Computed values

Within PET-MAD-S 1.6 (machine-learned potential), NaLiGa2Te4 (space group P-42c) is found to have a bulk modulus B of 29 GPa. Within PET-OMAD-S (machine-learned potential), cubic LiNaSiH6 (space group No. 216) is found to have a bulk modulus B of 31 GPa. Within non-SCC DFTB (tight binding), willemite-II silicon nitride is found to have a bulk modulus B of 346 GPa. In experiments on Si3N4 (β, P63/m), the bulk modulus is 234 GPa. orthorhombic Sn2NiPd (space group No. 26) was studied in PET-OMat-S (machine-learned potential), where its bulk modulus B equals 99 GPa. Within DFT-PBEsol, orthorhombic Sn2Ag3Li3 (space group No. 25) is found to have a bulk modulus B of 62 GPa. rhombohedral Y2ScLaO6 (space group No. 146) was studied in DFT-PBE, where its bulk modulus B equals 134 GPa. Within PET-OMat-S (machine-learned potential), orthorhombic TiRuS4 (space group No. 65) is found to have a bulk modulus B of 94 GPa. Within DFT-PBEsol, alpha-tantalum is found to have a bulk modulus B of 207 GPa. Experiment gives it a bulk modulus of 200 GPa. Within SevenNet-l3i5 (machine-learned potential), hcp cadmium is found to have a bulk modulus B of 31 GPa. In the lab, it shows a bulk modulus of 46 GPa (hcp, isothermal). Zn2Al2O5 (space group P63/mmc) was studied in SevenNet-l3i5 (machine-learned potential), where its bulk modulus B equals 174 GPa. HfNbC2 (space group P4/mmm) was studied in DFT-PBE, where its bulk modulus B equals 267 GPa. Within PET-MAD-S 1.6 (machine-learned potential), monoclinic Mo2VSc (space group No. 10) is found to have a bulk modulus B of 163 GPa. Within PBE+D3(BJ), InGaS2 (space group P-6m2) is found to have a bulk modulus B of 31 GPa. tetragonal MoTiC2 (space group No. 123) was studied in DFT-r2SCAN, where its bulk modulus B equals 311 GPa. Within PET-OMat-S (machine-learned potential), monoclinic NiCo7Ta4 (space group No. 12) is found to have a bulk modulus B of 216 GPa. Within PET-OMat-S (machine-learned potential), purple plague (Al2Au) (space group Fm-3m) is found to have a bulk modulus B of 79 GPa. Within GFN1-xTB (tight binding), Ag (space group Fm-3m) is found to have a bulk modulus B of 113 GPa. In the lab, Ag (Fm-3m) shows a bulk modulus of 104 GPa (fcc, 293 K, adiabatic). orthorhombic NbScSr2O6 (space group No. 38) was studied in MACE-MPA-0 (machine-learned potential), where its bulk modulus B equals 123 GPa. 2H-indium arsenide was studied in DFT-PBEsol, where its bulk modulus B equals 55 GPa. Measurements on InAs (4-coordinated, F-43m) find a bulk modulus of 59.2 GPa. Within MACE-MPA-0 (machine-learned potential), ZrSnTe (space group P4/nmm) is found to have a bulk modulus B of 87 GPa. Within DFT-PBEsol, NiMg (space group Pm-3m) is found to have a bulk modulus B of 98 GPa. trigonal Cd2AsI (space group No. 156) was studied in PET-OMat-S (machine-learned potential), where its bulk modulus B equals 36 GPa. rhombohedral CdBe3S3Se (space group No. 160) was studied in PET-OMat-S (machine-learned potential), where its bulk modulus B equals 71 GPa. GaAlO3 (space group R32) (on the lattice of InAlO3) was studied in DFT-PBE, where its bulk modulus B equals 105 GPa. Within PET-MAD-S 1.6 (machine-learned potential), trigonal ZnIr2Si2 (space group No. 164) is found to have a bulk modulus B of 191 GPa. Within DFT-PBE, orthorhombic Li3PS2Se2 (space group No. 42) is found to have a bulk modulus B of 18 GPa. rhombohedral NiCo2RuSi8 (space group No. 160) was studied in PET-OMat-S (machine-learned potential), where its bulk modulus B equals 150 GPa. In2NP (space group P-4m2) was studied in MACE-MPA-0 (machine-learned potential), where its bulk modulus B equals 77 GPa. alpha-Ti (space group P63/mmc) was studied in GFN1-xTB (tight binding), where its bulk modulus B equals 153 GPa. When it is measured, the bulk modulus is 108 GPa (polycrystal, 293 K). Within PET-MAD-S 1.6 (machine-learned potential), zinc-blende cupric oxide is found to have a bulk modulus B of 170 GPa. orthorhombic SnZnAg2Te4 (space group No. 40) was studied in SevenNet-0 (machine-learned potential), where its bulk modulus B equals 34 GPa. Within PET-OMat-S (machine-learned potential), WNb6 (space group Fmmm) is found to have a bulk modulus B of 182 GPa.